Computed values

According to rigid-ion Morse (force field), Ba2ZnO3 (space group Immm, no. 71) (+2% axial strain in the [100] direction) (remark: doubtful: it relaxed to a cell whose proportions differ from the given one's by over 8%) has a volume per atom of 17.7 Å3/atom. Experiment gives unstrained Ba2ZnO3 (C2/c) a volume of 17.36 Å³/atom (diffraction).

At the mTASK level, InAsS3Se (space group P1, no. 1) shows a CBM effective mass of 1.14 m_0.

According to r2SCAN+D3(BJ), C22H4F8O2 (space group P-1, no. 2) has a wavenumber of the lowest-lying optical phonon at the Brillouin zone centre (negative if imaginary) of 35.02 cm^-1.

At the PBEsol+DMFT level, ScNiO3 (space group Pnma) shows a largest local d moment surviving at long times in the paramagnet of 0.687 Bohr magnetons, a maximum instantaneous local moment of a d shell of 1.382 Bohr magnetons and a mass enhancement m*/m of 2.887.

At the PET-MAD-S 1.6 (machine-learned potential) level, TiMo3N4 (space group P2/m) shows a volume per atom of 10.0 Å3/atom.

At the r2SCAN+rVV10 level, PbPt2S3Se3 (space group Cm, no. 8) (remark: doubtful: it includes the strain energy of another functional's geometry) shows a formation energy per atom of -0.38 eV atom⁻¹.

At the PET-OMAD-S (machine-learned potential) level, La5ScSb6 (space group C2/m, no. 12) shows a formation energy per atom of -1.05 eV atom⁻¹.

According to MACE-MPA-0 (machine-learned potential), In5GaAs3Sb3 (space group P3m1, no. 156) (remark: without LO-TO splitting) has a highest phonon wavenumber at q = 0 (without LO–TO splitting) of 218 cm^-1.

At the r2SCAN+D3(BJ) level, C2H12Ga2N2 (space group P21/c, no. 14) (at 0.5 GPa) shows a calculated E_g of 5.18 eV.

According to r2SCAN, Ti3NiS6 (space group R-3) (-0.8% biaxial strain in the (0001) plane) has a density of states N(E) averaged over approximately E_F ± 0.2 eV of 0.341 states/eV per atom, an E(ε) − E(0) of 1.543 meV/atom and a mean in-plane normal stress in the tension-positive convention of -1.580 GPa.

According to MACE-MPA-0 (machine-learned potential), Mo2RhNi8 (space group C2/m, no. 12) has a bulk elastic modulus of 220 GPa.

According to PET-OMat-S (machine-learned potential), Cu2ZnSiSSe3 (space group Cm) has a formation energy per atom of -0.43 eV atom⁻¹.

At the PET-MAD-S 1.6 (machine-learned potential) level, Rb2N2F (space group C2/m) shows a formation energy per atom of -1.27 eV atom⁻¹.

According to r2SCAN, Cu4BeZnGe2Se6Te2 (space group Pm) (-0.8% biaxial strain in the (001) plane) has an E(ε) − E(0) of 1.299 meV/atom and a mean in-plane normal stress in the tension-positive convention of -1.069 GPa.

At the LAK level, Ge2ZrSnO6 (space group P4/mmm, no. 123) shows a volume per atom of 13.8 Å3/atom.

At the HSE06 level, Ba9Ge4O (space group I4/m, no. 87) (+0.5% axial strain in the [001] direction) shows a calculated E_g of 0.39 eV.

At the r2SCAN level, CdSrPBr (space group R3m, no. 160) shows a calculated E_g of 1.70 eV.

At the SOGGA level, Mg2ZrTiIr2Zn2 (space group P-4m2) shows a volume per atom of 15.6 Å3/atom.

At the AM05 level, Cu6GaSb (space group Pmm2) shows a formation energy per atom of -0.01 eV atom⁻¹.

According to HSE06, Sr4CaZn (space group P4/mmm, no. 123) has a density of states N(E) averaged over approximately E_F ± 0.2 eV of 0.998 states/eV per atom.

According to r2SCAN, BaMgAu (space group P4/nmm) has a calculated E_g of 0.00 eV.

At the vdW-DF-C09 level, Ba2IrPtIn4 (space group Amm2, no. 38) (remark: doubtful: it includes the strain energy of another functional's geometry) shows a formation energy per atom of -0.53 eV atom⁻¹.

At the HSE06 level, Na3InCl6 (space group R3, no. 146) (remark: doubtful) shows a direction-averaged hole mass m_h (harmonic mean) of 3.458 m_0.

At the SevenNet-l3i5 (machine-learned potential) level, LuGaF6 (space group R-3, no. 148) shows a formation energy per atom of -3.45 eV atom⁻¹.

At the SevenNet-l3i5 (machine-learned potential) level, MnRuPtGa (space group R3m, no. 160) shows an elastic constant C11 of 116.3 GPa, an elastic constant C12 of 219.5 GPa, an elastic constant C13 of 283.7 GPa, an elastic constant C33 of 39.70 GPa, an elastic constant C44 of -27.06 GPa and a highest zone-center phonon frequency of the computed cell of 187.2 cm^-1.

At the PBEsol level, Ir2Te (space group P63/mmc, no. 194) shows a volume per atom of 18.3 Å3/atom.

At the PBEsol level, In4B2N4AsP (space group Cm, no. 8) shows a VRH shear modulus G of 60.24 GPa, a polycrystalline Young's modulus (Hill) of 156.8 GPa, a Voigt-Reuss-Hill Poisson ratio ν_VRH of 0.301, a polycrystalline longitudinal elastic wave velocity v_l of 5.852 km/s, a shear sound speed (polycrystalline) of 3.122 km/s and a Debye temperature Θ_D from the average sound velocity of 426.9 K.

According to HSE06, Y3Co7Pt2 (space group R-3m, no. 166) (remark: doubtful) has a volume per atom of 16.6 Å3/atom.

At the PBEsol level, Ru7RhNi2 (space group P3m1, no. 156) shows a volume per atom of 12.9 Å3/atom.

According to PBEsol, CaCo5 (space group P6/mmm) (+3.6% shear strain between [11-20] and [1-100]) has a density of states N(E) averaged over approximately E_F ± 0.2 eV of 1.490 states/eV per atom, a spin polarization near E_F of -81.74 %, a highest spin moment of any atom of 1.639 Bohr magnetons, an E(ε) − E(0) of 2.584 meV/atom and a tangential stress of 1.806 GPa.

According to PBEsol, Sc2CdGa2 (space group P4/mbm) has a volume per atom of 19.0 Å3/atom.

At the r2SCAN level, Mg4Pd3Au (space group R-3m) shows a formation energy per atom of -0.69 eV atom⁻¹.